DFT results

- rhombohedral CSi3 in R3m: PBEsol average DOS within approximately ±0.2 eV of the Fermi level 0.223 states/eV per atom, Fermi-surface average of vF 8.046 10⁵ m/s
- cubic NiSi2(111) surface in Fm-3m, d_slab = 15.6 Å: r2SCAN average DOS within approximately ±0.2 eV of the Fermi level 0.290 states/eV per atom
- WSiC2 in P3m1: PBEsol average DOS within approximately ±0.2 eV of the Fermi level 0.265 states/eV per atom, Fermi-surface average of vF 4.645 10⁵ m/s
- tetragonal YScAs2 in P4/mmm: PBE+SOC average DOS within approximately ±0.2 eV of the Fermi level 0.116 states/eV per atom
- O3-LiMoO2(11-20) surface, d_slab = 4.1 Å: PBE average DOS within approximately ±0.2 eV of the Fermi level 0.494 states/eV per atom
- rhombohedral TiZrNTe2 in R3m, atomically thin sheet, 3-layer-thick film: PBE+D3(BJ) average DOS within approximately ±0.2 eV of the Fermi level 0.405 states/eV per atom
- monoclinic CoGe(010) surface, d_slab = 9.3 Å: r2SCAN average DOS within approximately ±0.2 eV of the Fermi level 0.710 states/eV per atom
- B27 FeB(001) surface, d_slab = 5.9 Å: r2SCAN average DOS within approximately ±0.2 eV of the Fermi level 0.391 states/eV per atom, spin polarization ratio near the Fermi energy -18.35 %, largest local magnetic moment (spin contribution) 2.543 μB
- trigonal FeNiCu in P3m1: r2SCAN average DOS within approximately ±0.2 eV of the Fermi level 0.621 states/eV per atom, Fermi-surface average of vF 4.378 10⁵ m/s, spin polarization ratio near the Fermi energy -53.40 %, largest local magnetic moment (spin contribution) 2.822 μB
- ZrTiSi2 in Pmn21, (100) surface, 5.6 Å film: PBE average DOS within approximately ±0.2 eV of the Fermi level 0.543 states/eV per atom
- trigonal Pt3Se4Te2 in P3m1, atomically thin sheet, 2-layer-thick film: PBE+D3(BJ) average DOS within approximately ±0.2 eV of the Fermi level 0.298 states/eV per atom
- hexagonal TaSe2 in P6_3/mmc, atomically thin sheet, 3-layer-thick film: PBE+D3(BJ) average DOS within approximately ±0.2 eV of the Fermi level 0.803 states/eV per atom
- beta-Co: PBEsol average DOS within approximately ±0.2 eV of the Fermi level 1.140 states/eV per atom, Fermi-surface average of vF 3.758 10⁵ m/s, spin polarization ratio near the Fermi energy -73.02 %, largest local magnetic moment (spin contribution) 1.669 μB [experimental value: Co (cubic close-packed (fcc), nanocrystalline, Fm-3m): ordered moment 1.8 μB (film, 21.6 nm, for Co, 300 K, SQUID magnetometry)]
- Ta3Mo2 in Fmmm, (010) surface, 9.2 Å film: PBEsol average DOS within approximately ±0.2 eV of the Fermi level 0.942 states/eV per atom
- orthorhombic PtPdGeSi(100) surface in Pmn2_1, d_slab = 5.4 Å: r2SCAN average DOS within approximately ±0.2 eV of the Fermi level 0.461 states/eV per atom
- orthorhombic TiSi(010) surface in Cmmm, d_slab = 10.3 Å: PBEsol average DOS within approximately ±0.2 eV of the Fermi level 0.716 states/eV per atom
- trigonal PdNiBi2(11-20) surface in P-3m1, d_slab = 6.4 Å: PBEsol average DOS within approximately ±0.2 eV of the Fermi level 0.842 states/eV per atom
- AlB2-type ScB2 in P6/mmm, (11-20) surface, 6.3 Å film: LDA average DOS within approximately ±0.2 eV of the Fermi level 0.624 states/eV per atom
- Heusler Co2FeSi(110) surface, d_slab = 7.8 Å: r2SCAN average DOS within approximately ±0.2 eV of the Fermi level 0.440 states/eV per atom, spin polarization ratio near the Fermi energy -17.65 %, largest local magnetic moment (spin contribution) 3.139 μB
- orthorhombic Hf3TiN2(010) surface in Amm2, d_slab = 7.5 Å: PBEsol average DOS within approximately ±0.2 eV of the Fermi level 0.856 states/eV per atom
- orthorhombic Zr3TiN2(010) surface in Amm2, d_slab = 7.7 Å: PBEsol average DOS within approximately ±0.2 eV of the Fermi level 0.907 states/eV per atom
- monoclinic HfTe3 in P2_1/m, atomically thin sheet, 2-layer-thick film: PBEsol average DOS within approximately ±0.2 eV of the Fermi level 0.333 states/eV per atom
- CuAl2-type Ta2Ni: optB88-vdW average DOS within approximately ±0.2 eV of the Fermi level 1.022 states/eV per atom
- eta2-AlCu(100) surface, d_slab = 18.7 Å: PBEsol average DOS within approximately ±0.2 eV of the Fermi level 0.253 states/eV per atom